First-principles data

HSE06@PBE gives cadmium zinc sulfide (Cd<sub>2</sub>ZnS<sub>3</sub>) (space group I-4m2) a computed direct band gap of 2.155 eV.

vdW-DF2 gives barium indium niobium oxide (Ba<sub>2</sub>InNbO<sub>6</sub>) (space group P4/mmm) (+1% biaxial strain in the (001) plane) (remark: doubtful) a m<sub>h</sub>* (harmonic average over directions) of 0.684 m_e.

HSE gives an atomically thin sheet of lead oxide (PbO) (-0.5% biaxial strain in its plane) an electron affinity of 1.76 eV.

LDA predicts that Pt<sub>2</sub>Pd<sub>3</sub>Ge<sub>2</sub>Si<sub>3</sub> (space group P3m1) has a computed bandgap of 0.00 eV.

rev-vdW-DF2 gives SbScO<sub>3</sub> (space group P4mm) a formation energy from the elements of -2.42 eV per atom.

GGA-PBE gives GeScSbTe4 (space group I-4m2) an a-axis length of 6.029 Å, a cell parameter along the c axis of 12.01 Å, a crystal density of 5.704 g/cc and a mean nearest-neighbour (NN) spacing of 2.957 Å.

r²SCAN predicts that potassium vanadium tungsten oxide (K<sub>2</sub>VW<sub>5</sub>O<sub>18</sub>) (space group Cmmm) has a maximum site-projected spin moment of 0.740 Bohr magnetons.

HSE06@PBE gives NaH<sub>2</sub>P<sub>3</sub>O<sub>9</sub> (space group P-1) (on the lattice of NaH2As3O9) a computed direct band gap of 7.059 eV.

GGA-PBEsol predicts that Sr<sub>2</sub>IrO<sub>2</sub>S<sub>2</sub> (space group I4/mmm) has an a-axis length of 4.051 Å, a cell parameter along the c axis of 14.64 Å, a crystal density of 6.408 g/cc and a mean nearest-neighbour (NN) spacing of 2.341 Å.

GGA-PBEsol gives Sr2HfSnS6 (space group P-3m1) a m<sub>h</sub>* (harmonic average over directions) of 0.591 m_e.

RPBE gives ordered Sn<sub>0.5</sub>Ge<sub>0.5</sub> (space group F-43m) (+3% biaxial strain in the (001) plane, other dimensions held) a computed bandgap of 0.00 eV.

GGA-PBEsol predicts that lanthanum titanium oxide (LaTiO<sub>3</sub>) (space group P3m1) has a formation energy from the elements of -2.98 eV per atom.

r2SCAN+rVV10 predicts that cadmium tin telluride (CdSnTe<sub>2</sub>) (space group P-6m2) has a crystal density of 5.003 g/cc, a mean nearest-neighbour (NN) spacing of 2.857 Å, an a-axis length of 4.458 Å, a cell parameter along the c axis of 18.76 Å and an avg. 1NN shell distance (Te site) of 2.884 Å.

optB88-vdW predicts that an atomically thin sheet of TiPBr (+3% uniaxial strain in its plane, at right angles to a shortest lattice vector, other dimensions held) has a computed bandgap of 0.00 eV.

SevenNet-0 (machine-learned potential) predicts that half-Heusler MgPtSb (space group F-43m) (remark: without LO-TO splitting) has a highest Γ-point phonon frequency of 210 1/cm.

PBE+D3(BJ) predicts that TiReS2Se2 (space group P-6m2) (-0.75% biaxial strain in the (0001) plane) has a volume of 18.3 Å3/atom.

PET-OMAD-S (machine-learned potential) predicts that GeSi<sub>2</sub>O<sub>6</sub> (space group C222) (+1.5% uniaxial strain along [010]) has a volume of 14.7 Å3/atom.

GGA-PBEsol gives ordered Mg<sub>0.25</sub>Zn<sub>0.75</sub>O (space group Pmm2) (+1.6% uniaxial strain along [100], other dimensions held) a computed bandgap of 1.31 eV. Measurements on Mg0.25Zn0.75O (alloy, P63mc) find a band gap of 3.83 eV (film, optical absorption).

GGA-PBE gives La2NiSnO6 (space group P21/c) (+1% biaxial strain in the (001) plane) a volume of 13.4 Å3/atom.

GFN1-xTB (tight binding) predicts that ordered Sn<sub>0.25</sub>Si<sub>0.25</sub>Ge<sub>0.5</sub> (space group Cm) (+1% uniaxial strain along [100]) has a volume of 25.3 Å3/atom.

CHGNet 0.3.0 (machine-learned potential) gives Co3NiSi4 (space group R3) (+1.5% biaxial strain in the (0001) plane) an E(ε) − E(0) of 3.535 meV per atom and an average in-plane stress (σ<sub>xx</sub> + σ<sub>yy</sub>)/2 (tensile > 0) of 3.475 GPa.

GGA-PBEsol predicts that lanthanum bismuth antimonide (La<sub>2</sub>BiSb<sub>3</sub>) (space group Aem2) (-1% biaxial strain in the (001) plane) (remark: doubtful) has a density of states within about 0.4 eV of the Fermi energy of 0.430 states/eV per atom and an E(ε) − E(0) of 2.102 meV per atom.

GGA-PBEsol gives cubic perovskite BaTiO<sub>3</sub> (+2% biaxial strain in the (001) plane) a computed bandgap of 1.59 eV. In the lab, unstrained BaTiO3 (Pm-3m) shows a band gap of 3.41 eV (thermal gap from high-temperature equilibrium conductivity (above 600 C), conductivity minimum vs PO2).

PBE+U predicts that zircon-type TmVO<sub>4</sub> has a formation energy from the elements of -3.22 eV per atom.

PBE+D3(BJ) gives barium calcium tin hydride (Ba<sub>2</sub>CaSnH<sub>8</sub>) (space group P4mm) a crystal density of 4.212 g/cc, a mean nearest-neighbour (NN) spacing of 2.245 Å, an a-axis length of 4.238 Å, a cell parameter along the c axis of 9.690 Å and an average nearest-neighbor distance at the 5-coordinate Ca site of 2.219 Å.

SevenNet-0 (machine-learned potential) predicts that strontium titanium niobium oxide (Sr<sub>2</sub>TiNbO<sub>6</sub>) (space group P4/mmm) (+1.5% biaxial strain in the (001) plane) has a volume of 13.3 Å3/atom.

MACE-MPA-0 (machine-learned potential) gives indium aluminum oxide (InAlO<sub>3</sub>) (space group R3) (+0.75% biaxial strain in the (0001) plane) a volume of 11.3 Å3/atom.

GGA-PBEsol gives an atomically thin sheet of GeS (+1.6% uniaxial strain in its plane, at right angles to a shortest lattice vector) an ionization energy of 4.61 eV.

optB88-vdW predicts that tetragonal perovskite PbTiO<sub>3</sub> (+2% biaxial strain in the (110) plane, other dimensions held) has a m<sub>h</sub>* (harmonic average over directions) of 0.558 m_e, an E(ε) − E(0) of 6.278 meV per atom and an average in-plane stress (σ<sub>xx</sub> + σ<sub>yy</sub>)/2 (tensile > 0) of 4.039 GPa.

GGA-PBEsol gives wurtzite ZnTe a volume of 28.0 Å3/atom. Experiment gives it a volume of 27.59 Å³/atom (diffraction).

GGA-PBE predicts that tantalum niobium carbide (TaNb<sub>6</sub>C<sub>7</sub>) (space group P-6m2) (on the lattice of TaNb6N7) has a density of states within about 0.4 eV of the Fermi energy of 0.712 states/eV per atom.

PBE+D4 gives lutetium gallium oxide (LuGaO<sub>3</sub>) (space group Cm) a min. optical phonon freq. at Γ (imag. as negative) of 66.41 1/cm.